DFT results

1. GaS (gallium monosulfide) [R3m, rhombohedral]: PBE+D3(BJ) a 3.588 Å, unit-cell edge length c 23.02 Å, crystallographic density Dx 3.950 g cm⁻³, mean nearest-neighbor separation 2.341 Å, min. S–1NN distance 2.340 Å, distance from sulfur to the furthest atom in its first coordination sphere 2.341 Å; vs observed: a = 3.601, c = 23.38 Å (3-layer polytype, powder, X-ray diffraction); GaS (hexagonal (lamellar), P63/mmc): density 3.86 g/cm³
2. Ta₄MoS₈ [P3̄m1, trigonal], +0.75% [0001] uniaxial strain: PBE+D3(BJ) a 3.279 Å, unit-cell edge length c 24.19 Å, crystallographic density Dx 7.938 g cm⁻³, mean nearest-neighbor separation 2.463 Å, min. Ta–1NN distance 2.458 Å, distance from tantalum to the furthest atom in its first coordination sphere 2.476 Å
3. In₆P₄SbAs [Pm, monoclinic]: DFT-PBEsol a 7.376 Å, b 4.253 Å, unit-cell edge length c 10.43 Å, crystallographic density Dx 5.123 g cm⁻³, mean nearest-neighbor separation 2.573 Å, lattice parameter β (conventional cell) 90.06 °
4. MgCd2Zn5Te8 [P3m1]: DFT-PBE a 4.450 Å, unit-cell edge length c 29.43 Å, crystallographic density Dx 5.254 g cm⁻³, mean nearest-neighbor separation 2.709 Å